Formula & Symmetry & System & Functional & Calculated smallest direct gap [eV] & expt. \\
\hline
CsInOS & Pmm2, orthorhombic & - & GGA-PBE & 0.495 & - \\
β-cristobalite SiO$_{2}$ & I$\bar{4}$2d, tetragonal & - & GGA-PBEsol & 5.719 & SiO2 (P42/mnm): optical gap 8.75 eV (single crystal, 290 K, optical absorption threshold) \\
CsAu$_{3}$Se$_{2}$ & P$\bar{3}$m1, trigonal & -1.5% biaxial strain parallel to (10$\bar{1}$0) & GW (G₀W₀@PBE) & 2.191 & - \\
ordered In$_{0.5}$Al$_{0.5}$P & Pmc2$_{1}$, orthorhombic & - & r²SCAN+D3(BJ) & 2.097 & In0.5Al0.5P (alloy, F-43m): smallest direct gap 2.69 eV (film, 5 K) \\
MoSSe & P3m1 & +1.5% biaxial strain in the (0001) plane & HSE06@PBE & 1.143 & - \\
ordered Mg$_{0.8}$Zn$_{0.2}$O & I4/m, tetragonal & - & HSE06@PBE & 5.326 & - \\
CsAuBr3 & I4/mmm & on the lattice of CsAuI3 & GGA-PBEsol & 1.214 & unstrained CsAuBr3 (distorted perovskite, I4/mmm): optical gap 1.6 eV (optical reflectivity) \\
BaCa$_{2}$Ti$_{3}$O$_{9}$ & Cmmm, orthorhombic & lattice fixed to that of BaSr$_{2}$Ti$_{3}$O$_{9}$ & GGA-PBE & 2.070 & - \\
ZrNCl & - & two-dimensional structure, -2.4% in-plane biaxial strain & HSE06@PBE & 3.403 & - \\
Ge$_{4}$SSe$_{2}$Te & Pm, monoclinic & under uniaxial strain of +1.2% in the [100] direction & PBE0@PBE & 1.814 & - \\
AuLiBrI & P3m1, trigonal & - & PBE+D3(BJ) & 0.722 & - \\
ordered Sn$_{0.75}$Si$_{0.25}$C & P$\bar{4}$3m, cubic & +1.6% biaxial strain parallel to (001) & LAK & 2.018 & - \\
ordered In$_{0.5}$Ga$_{0.5}$P & P3m1, trigonal & -1.2% biaxial strain parallel to (0001) & GW (G₀W₀@LDA) & 1.394 & unstrained In0.5Ga0.5P (alloy, F-43m): band gap 1.98 eV \\
defect chalcopyrite HgGa$_{2}$S$_{4}$ & - & under uniaxial strain of +2% in the [001] direction & HSE06@PBE & 2.672 & unstrained HgGa2S4 (thiogallate, I-4): smallest direct gap 2.84 eV (300 K, optical) \\
RbLiMgF4 & P4/mmm & - & r²SCAN & 6.412 & - \\
InGaSSe & P3m1, trigonal & (0001) in-plane biaxial strain of +3%, no out-of-plane cell relaxation & HSE06@PBE & 0.890 & - \\
Mg$_{2}$ZnO$_{3}$ & P$\bar{3}$m1, trigonal & +3% biaxial strain parallel to (0001) & GW (G₀W₀@PBEsol) & 4.958 & - \\
GaAl$_{2}$P$_{3}$ & Imm2, orthorhombic & - & PBE0@PBE & 3.270 & - \\
Ba$_{2}$BiTaO$_{6}$ & R$\bar{3}$, rhombohedral & - & r²SCAN & 2.959 & Ba2BiTaO6 (R-3): band gap 3.2 eV (film, 40 nm, optical absorption) \\
K2Sb2Al2O7 & P-3m1 & +3.6% shear strain between [1-100] and [0001] & HSE06@PBE & 4.691 & - \\
γ-Ca2SiO4 & Pnma & -3% biaxial strain in the (001) plane & GGA-PBEsol & 4.464 & - \\
cubic InP & F$\bar{4}$3m, cubic & -1.2% biaxial strain parallel to (110) & GW (G₀W₀@PBE) & 0.993 & unstrained InP (cubic (-43m), F-43m): band gap 1.35 eV \\
Cu2ScGaO4 & P-3m1 & - & GW (G₀W₀@PBE) & 2.535 & - \\
LiCdF$_{3}$ & Pm$\bar{3}$m, cubic & - & GW (G₀W₀@PBE) & 7.220 & - \\